According to r²SCAN+rVV10, Rb2ScU2S6 in C2/m has a theoretical bandgap of 0.00 eV.
According to GW (G₀W₀@r²SCAN), ZrGeTe4 in Cmc2_1, no. 36 has a theoretical bandgap of 0.78 eV. Measurements on it find an optical gap of 0.5 eV (roughly, an indirect gap, at room temperature, from a Tauc plot, on bulk flakes).
According to r²SCAN+rVV10, Sr2LaYS4 in P2/m has a theoretical bandgap of 0.00 eV.
At the HSE06 level, C13H19F2NO5 in P-1, no. 2 shows a theoretical bandgap of 4.24 eV.
According to HSE06, La3SbO4Cl4 in Pmm2, no. 25 has a theoretical bandgap of 4.70 eV.
At the r²SCAN+rVV10 level, H3PO4 in P21/c shows a theoretical bandgap of 6.66 eV.
According to HSE06, Fe2RhBr8 in Cm, no. 8 has a theoretical bandgap of 1.46 eV.
According to r2SCAN, Cu3Al2 in R-3m, no. 166 has a theoretical bandgap of 0.00 eV. In experiments on Cu3Al2 (δ), the band gap is 0 eV (metallic, no gap).
At the HSE06 level, Rb2CeBr6 in P2_1/c, no. 14 shows a theoretical bandgap of 2.70 eV.
At the HSE06 level, BiScNbO6 in P4_2nm, no. 102 shows a theoretical bandgap of 0.00 eV.
At the HSE06 level, Na2TaNbN4 in P2/m, no. 10 shows a theoretical bandgap of 1.99 eV.
According to HSE06, C2H6N2O in P2_12_12_1, no. 19 has a theoretical bandgap of 6.07 eV.
According to HSE06, CuSnGeTe3 in P2_1/m, no. 11 has a theoretical bandgap of 0.00 eV.
According to HSE06, MnN2Se2 in C2/m, no. 12 has a theoretical bandgap of 0.00 eV.
According to HSE06, La3BiS6 in Cmc2_1, no. 36 has a theoretical bandgap of 2.26 eV.
According to HSE06, C8H12N2O2 in P2_1/c, no. 14 has a theoretical bandgap of 3.40 eV.
At the r2SCAN level, TiWNi6 in P-6m2 shows a theoretical bandgap of 0.00 eV.
According to r2SCAN, LaCu2ZnAl in I-4m2 has a theoretical bandgap of 0.00 eV.
According to HSE06, SrHf3N4 in P6_3/mmc, no. 194 has a theoretical bandgap of 0.00 eV.
According to HSE06, Na2Ca2WO6 in C2/m, no. 12 has a theoretical bandgap of 4.99 eV.
At the HSE06 level, Ba3Sn2P4 in P21/c shows a theoretical bandgap of 1.45 eV.
According to HSE06, C4H14Cl4HgN2 in P2_1/c, no. 14 has a theoretical bandgap of 3.38 eV.
At the HSE06 level, YAuTe2 in R3m, no. 160 shows a theoretical bandgap of 1.01 eV.
At the HSE06 level, C4H4CuIN2S in P-1, no. 2 shows a theoretical bandgap of 1.92 eV.